Computed values

| crystal | space group | system | experiment | theory | remark | result |
|---|---|---|---|---|---|---|
| MoWC2 | P-6m2 | - | Mo0.5W0.5C (alloy, P-6m2): bulk modulus = 399.9 GPa (in situ high-pressure XRD) | MACE-MPA-0 (machine-learned potential) | - | bulk modulus 428 GPa |
| K2CrCl2Br2 | I4/mmm | - | - | vdW-DF-cx | - | total magnetic moment per atom 0.57 μ_B/atom |
| Ag2Co5Cu | Cmmm, No. 65 | - | - | LDA | without LO-TO splitting | highest phonon wavenumber at q = 0 (without LO–TO splitting) 289 cm-1 |
| ZrRu5Si4 | P4/mmm, No. 123 | +3.38% shear strain between [001] and [100] | - | CHGNet 0.3.0 (machine-learned potential) | - | strain energy per atom 1.082 meV atom⁻¹; σ_shear 0.843 GPa |
| NbCoAl | P-62m, No. 189 | - | - | SevenNet-l3i5 (machine-learned potential) | doubtful: it relaxed to a cell whose proportions differ from the given one's by over 8%; without LO-TO splitting | highest phonon wavenumber at q = 0 (without LO–TO splitting) 351 cm-1 |
| Pb7SnSe8 | Fm-3m, No. 225 | +0.5% biaxial strain in the (001) plane | - | HSE06 | - | volume per atom 29.4 Å3/atom |
| YNi4Si6 | I-42m, No. 121 | on the lattice of YRu4Si6 | - | PBEsol | - | DOS near E_F (about ±0.4 eV) 0.478 states/eV per atom |
| BaSrRhSi | R3m, No. 160 | - | - | PET-OMat-S (machine-learned potential) | - | volume per atom 33.7 Å3/atom |
| WPd5Te | P4/mmm, No. 123 | - | - | r2SCAN | - | density ρ 11.53 g cm⁻³; average distance from each atom to its closest neighbor 2.753 Å; a-axis length 3.906 Å; length of lattice vector c 7.964 Å; average W-site bond length (12 nearest neighbors) 2.746 Å |
| PtAl | P63/mmc, No. 194 | - | - | PET-OMat-S (machine-learned potential) | - | c44 70.53 GPa; polycrystalline Poisson's ratio ν (Hill average) 0.412 |
| YCuZnIn2 | I4mm, No. 107 | - | - | PET-OMat-S (machine-learned potential) | - | lowest Γ-point phonon frequency excluding acoustic modes (imaginary reported as negative) 70.50 cm-1 |
| NaScTe2 | R-3m, No. 166 | - | band gap = 1.2 eV (powder, optical absorption) | HSE06 | - | theoretical bandgap 1.46 eV |